* AgCu3O2 in Cmce, -1% uniaxial strain along [100]: GLLB-SC calculated min. direct gap 0.962 eV
* W₂S₃Te in P3m1, trigonal, -3.6% uniaxial strain along [1-100], other dimensions held: revPBE calculated min. direct gap 1.228 eV
* stishovite (SiO2) in P42/mnm: PBE0@PBE calculated min. direct gap 8.588 eV; vs observed: optical gap 8.75 eV (single crystal, 290 K, optical absorption threshold)
* In₃GaSe₄ in P3m1, trigonal, -2% uniaxial strain along [11-20]: HSE06@PBE calculated min. direct gap 1.130 eV
* MgLu₂O₄ in I4/mmm, tetragonal: DFT-r2SCAN calculated min. direct gap 4.074 eV
* CuPt-ordered InGaP₂: DFT-PBE calculated min. direct gap 0.530 eV; vs observed: band gap 1.85 eV (CuPt-ordered, 298 K, ordered alloy, smallest gap observed)
* BaPbZrHfO6 in P4mm, at 5 GPa: DFT-PBEsol calculated min. direct gap 3.595 eV
* rutile HfO₂, -3% uniaxial strain along [100], other dimensions held: DFT-HSE06 calculated min. direct gap 5.833 eV; vs observed: unstrained HfO2 (monoclinic, P21/c): smallest direct gap 5.61 eV (powder, 300 K, diffuse reflectance)
* BaZnCO₃F₂ in P6₃/m, hexagonal, +1.5% biaxial strain in the (10-10) plane: vdW-DF2 calculated min. direct gap 5.364 eV
* beta-Ge3N4 in P63/m, started as P63: WC calculated min. direct gap 2.054 eV
* PbZrO₂Se in P4/mmm, tetragonal: PBE0 calculated min. direct gap 2.270 eV
* MgZn₂O₃ in P6₃mc, hexagonal: DFT-PBEsol calculated min. direct gap 1.288 eV; vs observed: MgZn2O3 (alloy, P63mc): band gap 3.99 eV (film, optical transmission)